DFT results

| crystal | space group | case | method | remark | result | experiment |
|---|---|---|---|---|---|---|
| Zn-ZIF (2-Cl, 4-H, 5-H) | - | - | Our DFT code (PBE-D3) | - | static permittivity 2.08; density 1.07 g/cm³; largest sphere that fits 11.1 Å | - |
| LaCu | Pm-3m | - | GGA-PBE | - | energy above competing phases 50 meV/atom | - |
| WS2:Ta ([Ta] = 10^18.35 cm⁻³, growth temperature 700 °C, anion share 0.1) | - | - | HSE06 with charged-cell correction | - | acceptor level 0.189 eV | - |
| KIr3Ga2 | P6/mmm | - | r²SCAN | - | largest atomic moment 0.16 μB; magnetisation 0.05 T; size of the spin polarisation at Fermi level 46 %; lead of parallel spins over the best other order 4.2 meV per magnetic atom | - |
| 3C-SiC(111) C face strained by +3% and fully capped with CN and SiH3 groups in a 2:1 ratio | - | - | Our DFT code (LDA) | - | grafting energy 0.654 eV per site; ionisation potential 8.57 eV; electron affinity 7.44 eV | - |
| Na2ThP2 | P-3m1 | face: (0 0 1) | r²SCAN | - | share of the equilibrium shape on {0001} 51 % | - |
| Ag(100)\|MgO\|NiO at −1.2% strain | - | - | VASP (PBE+U) | - | work function 3.69 eV; ordering energy 49.6 meV; work of separation 0.331 J/m² | - |
| AuBe5-type UNi5 | - | - | r²SCAN | - | largest atomic moment 0.81 μB; magnetisation 0.02 T; size of the spin polarisation at Fermi level 68 %; lead of parallel spins over the best other order 11 meV per magnetic atom | - |
| LiSi8BO18 | P1 | - | r²SCAN | - | electronic permittivity by r2SCAN 1.84 | - |
| BiSbBr4Cl2 | C2 | - | r2SCAN, of the electrons alone, at long wavelengths | - | refractive index 2.105; birefringence 0.320 | - |
| NV defect (q = −1) in zinc-blende SiC with carbon in the side position at a strain of (+0.1%, +2%, −1.9%) | - | - | VASP (PBE) | - | zero-field splitting D 1386 MHz; rhombic splitting E 566 MHz; contact coupling a of ¹³C at C1 42.3 MHz | - |
| BaSi2 | Cmmm | - | GGA-PBE | - | formation energy -0.3 eV per atom | BaSi2 (Pnma): formation enthalpy = -36.6 kcal/mol (298 K) |
| MgAu9 | P2/m | (110) face | r²SCAN | - | work function 5.1 eV | - |
| CaScGe2 | P21/m | - | GGA-PBEsol | - | formation energy -0.8 eV per atom | - |
| Ga9Al7O24 | P1 | - | DD-RSH-CAM with spin-orbit coupling | - | calculated band gap 7.0 eV | - |
| vacancy-ordered double perovskite Cs2PdBr6 | Fm-3m | - | vdW-DF-cx | - | density 4.83 g/cm³; energy above competing phases -48 meV/atom | - |
| Zr2CBr2 MXene | - | - | rev-vdW-DF2 | - | formation energy -1.3 eV per atom | - |
| Ge with 45% Si, doped with 10^17.8 cm⁻³ Al, grown at 600 °C with 10^−1 bar of hydrogen, annealed at 300 °C | - | - | VASP (PBEsol with hybrid band edges) | an upper limit | log10 of the compensating charge per cm³ 12 | - |
| Na2S2O3 | Cmc21 | - | r²SCAN | - | density 2.42 g/cm³; energy above competing phases 110 meV/atom; cohesive energy 3.89 eV/atom | Na2S2O3 (P21/c): density = 2.3 g/cm³ |
| alpha-NbO(PO4) | - | - | r²SCAN | - | magnetic moment 0.0 μB per atom | - |
| WSe2:Ta ([Ta] = 10^19.9 cm⁻³, growth temperature 500 °C, anion share 0.6) | - | - | VASP (PBEsol with hybrid band edges) | - | log10 of the holes per cm³ 18.96; log10 of the solubility per cm³ 20.34; supersaturation -0.184 eV | - |
| RhPb2 | I4/mcm | - | GGA-PBE | - | density 12.52 g/cm³; energy above competing phases -3 meV/atom; cohesive energy 3.93 eV/atom; states at Fermi level 0.57 per eV per atom | - |
| ErPt | Pnma | - | r²SCAN | - | formation energy -1.4 eV per atom | formation enthalpy = -237 kJ/mol (powder, direct synthesis calorimetry) |
| BaTh4Ir5 | Cmcm | (010) surface | GGA-PBE | - | surface energy 0.1 J/m² | - |
| F\|Ge2\|Br at −1% strain with 12.5×10¹² electrons per cm² | - | - | VASP (PBE, rigid bands) | - | Stark shift of the gap 14 meV | - |
| Si(SeO3)2 | Pa-3 | - | r²SCAN | - | density 4.28 g/cm³; cohesive energy 4.43 eV/atom | - |
| TiP2O7 | P21 | - | G0W0 from r2SCAN | - | calculated band gap by G0W0 5.73 eV | - |
| GdOCl | R-3m | - | r²SCAN | - | formation energy -3.4 eV per atom | GdOCl (P4/nmm): formation enthalpy = -980.7 kJ/mol (powder, average of published experimental values) |
| LaYRu4 | P-3m1 | (0001) face | GGA-PBE | - | work function 2.4 eV | - |
| TlBi2CuS4 | P2/m | - | r²SCAN | - | volume 25 Å³ per atom | - |
| NaLuS2 | R-3m | P at the S position | r²SCAN | - | room-temperature width of the emission band 0.42 eV; defect's Huang-Rhys factor 20.6 | - |
| Cd2(PO4)(OH) | P-1 | - | r2SCAN+rVV10 | - | energy above competing phases 26 meV/atom | - |